Computed values

According to SevenNet-l3i5 (machine-learned potential), AcZnPO (P4/nmm) has a shear modulus (VRH average) of 34.38 GPa, an aggregate Young's modulus Y (VRH) of 92.36 GPa, a C11 of 178.4 GPa, a C12 of 68.40 GPa, a C13 of 73.86 GPa and a C33 of 114.5 GPa. According to PET-MAD-S 1.6 (machine-learned potential), AuSbS2 (P-1) has a shear modulus (VRH average) of 12.60 GPa, an aggregate Young's modulus Y (VRH) of 31.52 GPa, a Hill-averaged Poisson ratio of 0.251, a longitudinal sound velocity vl (polycrystalline) of 2.550 km/s, a transverse elastic wave velocity in the polycrystal of 1.470 km/s and a Debye temperature from elastic constants of 161.5 K. At the MACE-MPA-0 (machine-learned potential) level, IrRh₅Co₈ (C2) shows a shear modulus (VRH average) of 113.5 GPa, an aggregate Young's modulus Y (VRH) of 292.6 GPa, a Γ-point frequency of the computational cell's topmost phonon branch of 234.6 cm^-1, a formation energy referenced to the Imm2 phases of Ir₃Co₄ and Rh₃Co₄ of -1.636 meV per atom, a Hill-averaged Poisson ratio of 0.289 and a longitudinal sound velocity vl (polycrystalline) of 5.885 km/s. At the PET-OMat-S+D3(BJ) (machine-learned potential) level, Hf2ZrS4Se2 (Cm) shows a shear modulus (VRH average) of 26.27 GPa, an aggregate Young's modulus Y (VRH) of 63.97 GPa and a Hill-averaged Poisson ratio of 0.218. According to MACE-MPA-0 (machine-learned potential), Sr4Pb4SiGe3 (Pm) has a shear modulus (VRH average) of 10.75 GPa, an aggregate Young's modulus Y (VRH) of 29.39 GPa, a Γ-point frequency of the computational cell's topmost phonon branch of 175.2 cm^-1, a formation energy referenced to the Pnma phases of SrPbSi and SrPbGe of -0.934 meV per atom, a Hill-averaged Poisson ratio of 0.368 and a longitudinal sound velocity vl (polycrystalline) of 2.776 km/s. At the PET-OMAD-S (machine-learned potential) level, HgAl₂Te₂Se₂ (P1) shows a shear modulus (VRH average) of 17.84 GPa, an aggregate Young's modulus Y (VRH) of 45.01 GPa, a Γ-point frequency of the computational cell's topmost phonon branch of 356.2 cm^-1, a Hill-averaged Poisson ratio of 0.261, a longitudinal sound velocity vl (polycrystalline) of 3.155 km/s and a transverse elastic wave velocity in the polycrystal of 1.793 km/s. According to SevenNet-0 (machine-learned potential), Cd2Zn5HgS2Te6 (Amm2) has a shear modulus (VRH average) of 13.01 GPa, an aggregate Young's modulus Y (VRH) of 35.38 GPa, a Γ-point frequency of the computational cell's topmost phonon branch of 233.6 cm^-1, a formation energy referenced to the Pmm2 phases of CdHg₃STe₃ and CdZn₃STe₃ of -0.622 meV per atom, a Hill-averaged Poisson ratio of 0.360 and a longitudinal sound velocity vl (polycrystalline) of 3.264 km/s. At the PET-OMat-S (machine-learned potential) level, Fe₂Rh₆B (Fm3̄m) shows a shear modulus (VRH average) of 79.38 GPa, an aggregate Young's modulus Y (VRH) of 214.9 GPa, a C11 of 341.7 GPa, a C12 of 196.5 GPa, a C44 of 84.24 GPa and a Hill-averaged Poisson ratio of 0.354. According to PET-MAD-S 1.6 (machine-learned potential), In₂GaPSb₂ (I4̄m2) has a shear modulus (VRH average) of 25.74 GPa, an aggregate Young's modulus Y (VRH) of 66.04 GPa, a C11 of 89.30 GPa, a C12 of 22.58 GPa, a C13 of 39.73 GPa and a C33 of 73.76 GPa. According to DFT-r2SCAN, ziesite (Cu₂V₂O₇) (remark: not the ground state) has a shear modulus (VRH average) of 30.42 GPa, an aggregate Young's modulus Y (VRH) of 81.06 GPa, a maximum spin magnetic moment on a single atom of 0.687 μB, a Hill-averaged Poisson ratio of 0.332, a longitudinal sound velocity vl (polycrystalline) of 5.588 km/s and a transverse elastic wave velocity in the polycrystal of 2.802 km/s. When Cu2V2O7 (Fdd2) is measured, the ordered moment is 0.93 μB (for Cu, neutron diffraction). According to PET-MAD-S 1.6 (machine-learned potential), Hf2TaRu (P4/mmm) has a shear modulus (VRH average) of 76.64 GPa, an aggregate Young's modulus Y (VRH) of 196.2 GPa, a C11 of 258.8 GPa, a C12 of 111.6 GPa, a C13 of 102.5 GPa and a C33 of 200.6 GPa. According to SevenNet-0 (machine-learned potential), Sr2MgZn (Fm-3m) has a shear modulus (VRH average) of 9.65 GPa, an aggregate Young's modulus Y (VRH) of 25.02 GPa, a C11 of 31.64 GPa, a C12 of 14.86 GPa, a C44 of 10.60 GPa and a Hill-averaged Poisson ratio of 0.296. At the PET-OMat-S (machine-learned potential) level, Zr₆CoIn₂ (P6̄2m) shows a shear modulus (VRH average) of 40.44 GPa, an aggregate Young's modulus Y (VRH) of 105.8 GPa, a C11 of 142.2 GPa, a C12 of 68.19 GPa, a C13 of 68.56 GPa and a C33 of 130.6 GPa. According to MACE-MPA-0 (machine-learned potential), BaVNiP₂ (I4̄m2) has a shear modulus (VRH average) of 42.54 GPa, an aggregate Young's modulus Y (VRH) of 107.5 GPa, a C11 of 134.9 GPa, a C12 of 40.09 GPa, a C13 of 55.64 GPa and a C33 of 111.3 GPa. According to MACE-MPA-0 (machine-learned potential), Bi₄O₄TeS (Cmmm) has a shear modulus (VRH average) of 20.61 GPa, an aggregate Young's modulus Y (VRH) of 57.34 GPa, a Γ-point frequency of the computational cell's topmost phonon branch of 478.5 cm^-1, a formation energy referenced to the Pnnm phases of Bi₂O₂S and Bi₂O₂Te of 27.38 meV per atom, a Hill-averaged Poisson ratio of 0.391 and a longitudinal sound velocity vl (polycrystalline) of 3.546 km/s. At the SevenNet-0 (machine-learned potential) level, Cu6Zn (R-3) shows a shear modulus (VRH average) of 32.19 GPa, an aggregate Young's modulus Y (VRH) of 89.39 GPa, a C11 of 186.0 GPa, a C12 of 112.8 GPa, a C13 of 103.8 GPa and a C33 of 191.5 GPa. At the PET-OMat-S (machine-learned potential) level, Sc₂Ni₃Si (P6₃/mmc) shows a shear modulus (VRH average) of 78.45 GPa, an aggregate Young's modulus Y (VRH) of 198.4 GPa, a C11 of 265.9 GPa, a C12 of 70.06 GPa, a C13 of 78.12 GPa and a C33 of 278.9 GPa. At the DFT-PBEsol level, Y₆Cu₄AgAu (I4/mmm) (remark: doubtful) shows a shear modulus (VRH average) of 34.94 GPa, a Hill-averaged Poisson ratio of 0.311, a longitudinal sound velocity vl (polycrystalline) of 4.200 km/s, a transverse elastic wave velocity in the polycrystal of 2.200 km/s and a Debye temperature from elastic constants of 265.8 K. At the BEEF-vdW level, Ag2RuBr6 (R-3) shows a shear modulus (VRH average) of 5.97 GPa, an aggregate Young's modulus Y (VRH) of 15.74 GPa, a C11 of 35.46 GPa, a C12 of 19.30 GPa, a C13 of 5.68 GPa and a C33 of 15.43 GPa. At the EAM (force field) level, Ta₆W₅Co (Immm) shows a shear modulus (VRH average) of 87.94 GPa, an aggregate Young's modulus Y (VRH) of 232.4 GPa, a Γ-point frequency of the computational cell's topmost phonon branch of 208.2 cm^-1, a Hill-averaged Poisson ratio of 0.321, a longitudinal sound velocity vl (polycrystalline) of 4.394 km/s and a transverse elastic wave velocity in the polycrystal of 2.255 km/s. At the DFT-PBEsol level, BeCd₃Te₄ (I4̄2m) shows a shear modulus (VRH average) of 18.23 GPa, an aggregate Young's modulus Y (VRH) of 48.27 GPa, a C11 of 61.85 GPa, a C12 of 37.89 GPa, a C13 of 37.82 GPa and a C33 of 60.33 GPa. At the rVV10 level, Nb₂S₉ (P1̄) shows a shear modulus (VRH average) of 11.77 GPa, an aggregate Young's modulus Y (VRH) of 30.28 GPa and a Hill-averaged Poisson ratio of 0.286. According to MEAM (force field), MnFe₄ (I4/mmm) has a shear modulus (VRH average) of 79.59 GPa, an aggregate Young's modulus Y (VRH) of 205.3 GPa, a C11 of 226.4 GPa, a C12 of 131.6 GPa, a C13 of 128.3 GPa and a C33 of 234.8 GPa. According to MACE-MPA-0 (machine-learned potential), W₅Mo₃ (R32) has a shear modulus (VRH average) of 66.19 GPa, an aggregate Young's modulus Y (VRH) of 183.0 GPa, a C11 of 345.1 GPa, a C12 of 205.0 GPa, a C13 of 231.3 GPa and a C33 of 315.4 GPa. At the PET-OMat-S (machine-learned potential) level, Ir₁₂Sn₃Ge (P4̄2m) shows a shear modulus (VRH average) of 72.97 GPa, an aggregate Young's modulus Y (VRH) of 199.6 GPa, a Γ-point frequency of the computational cell's topmost phonon branch of 243.6 cm^-1, a Hill-averaged Poisson ratio of 0.368, a longitudinal sound velocity vl (polycrystalline) of 4.388 km/s and a transverse elastic wave velocity in the polycrystal of 2.008 km/s. At the PET-MAD-S 1.6+D3(BJ) (machine-learned potential) level, ScIn₂Ga₂N₅ (Cm) shows a shear modulus (VRH average) of 67.17 GPa, an aggregate Young's modulus Y (VRH) of 176.4 GPa, a Hill-averaged Poisson ratio of 0.313, a longitudinal sound velocity vl (polycrystalline) of 6.428 km/s, a transverse elastic wave velocity in the polycrystal of 3.354 km/s and a Debye temperature from elastic constants of 469.7 K. According to EAM (force field), Fe₄CoAl (P4/mmm) (remark: doubtful: it relaxed to a cell whose proportions differ from the given one's by over 8%) has a shear modulus (VRH average) of 66.90 GPa, an aggregate Young's modulus Y (VRH) of 175.5 GPa, a C11 of 216.0 GPa, a C12 of 139.6 GPa, a C13 of 129.8 GPa and a C33 of 177.3 GPa. At the MACE-MPA-0+D3(BJ) (machine-learned potential) level, CaMgP₂TeSe₅ (P1) shows a shear modulus (VRH average) of 12.98 GPa, an aggregate Young's modulus Y (VRH) of 33.33 GPa, a Γ-point frequency of the computational cell's topmost phonon branch of 456.2 cm^-1, a formation energy referenced to the R3 phases of CaMgP₂Se₆ and CaMgP₂Te₆ of 1.779 meV per atom and a Hill-averaged Poisson ratio of 0.284. At the GFN1-xTB (tight binding) level, Ge8SnSi (Cm) shows a shear modulus (VRH average) of 32.52 GPa, an aggregate Young's modulus Y (VRH) of 84.51 GPa, a Γ-point frequency of the computational cell's topmost phonon branch of 320.9 cm^-1, a formation energy referenced to the C2/m phases of Ge₄Si and Ge₄Sn of 2.898 meV per atom, a Hill-averaged Poisson ratio of 0.299 and an empirically estimated Vickers hardness of 4.911 GPa. According to PET-MAD-S 1.6 (machine-learned potential), HfZrW₂C₄ (C2/m) has a shear modulus (VRH average) of 158.7 GPa, an aggregate Young's modulus Y (VRH) of 398.9 GPa, a Hill-averaged Poisson ratio of 0.257, a longitudinal sound velocity vl (polycrystalline) of 6.229 km/s, a transverse elastic wave velocity in the polycrystal of 3.565 km/s and a Debye temperature from elastic constants of 524.0 K. At the MACE-MPA-0 (machine-learned potential) level, La3Pt2NiZnSn2 (Amm2) shows a shear modulus (VRH average) of 33.27 GPa, an aggregate Young's modulus Y (VRH) of 87.55 GPa, a Hill-averaged Poisson ratio of 0.316, a longitudinal sound velocity vl (polycrystalline) of 3.634 km/s, a transverse elastic wave velocity in the polycrystal of 1.885 km/s and a Debye temperature from elastic constants of 220.8 K. According to PET-OMat-S (machine-learned potential), MoCo₃Si₂Ge₂ (P1) has a shear modulus (VRH average) of 73.78 GPa, an aggregate Young's modulus Y (VRH) of 192.4 GPa, a Γ-point frequency of the computational cell's topmost phonon branch of 409.1 cm^-1, a formation energy referenced to the R3 phases of MoCo₃Si₄ and MoCo₃Ge₄ of 11.88 meV per atom, a Hill-averaged Poisson ratio of 0.304 and a longitudinal sound velocity vl (polycrystalline) of 5.846 km/s.